r2SCAN predicts that Hg4SSe3 (Amm2) has an E_f of -0.22 eV per atom.

PET-MAD-S 1.6 (machine-learned potential) predicts that a neutral arsenic antisite on the tantalum site (AsTa) (next to 4 As, 1 Nb, 4 P and 2 Ta) in ordered Ta0.5Nb0.5As1.25P0.75 (Cm) (36-atom cell, from the pure elements) has a formation enthalpy of 3.75 eV.

LDA predicts that ordered BeSiAs0.5P1.5 (C2) has a harmonic average of the effective mass of holes over crystal directions of 0.272 m_0.

vdW-DF2 gives a substitutional bismuth impurity at the hafnium site (BiHf) in BaB2HfO6 (R-3) (1 in 4) a net spin magnetisation per cell of 0.999 μ_B and a maximum atom-resolved spin moment of 0.158 μ_B.

vdW-DF3-opt2 predicts that the (11-20) surface of CaSnN2 (R-3m) (13.2 Å film) has a theoretical Eg (direct) of 0.432 eV. In experiments on bulk CaSnN2 (R-3m), the band gap is 2.3 eV (UV-vis diffuse reflectance).

WC predicts that ZrSiSe4 (I4_1/a) has a density of states N(E) averaged over approximately EF ± 0.4 eV of 0.182 states/eV per atom.

r2SCAN gives a neutral Pd vacancy in ScPdGa5 (P4/mmm) (28-atom cell) a density of states N(E) averaged over approximately EF ± 0.4 eV of 0.319 states/eV per atom.

HSE06 gives Hf2CrN3 (Immm) a density of states N(E) averaged over approximately EF ± 0.4 eV of 0.190 states/eV per atom, a spin polarization near EF of -3.25 % and a maximum atom-resolved spin moment of 2.880 μ_B.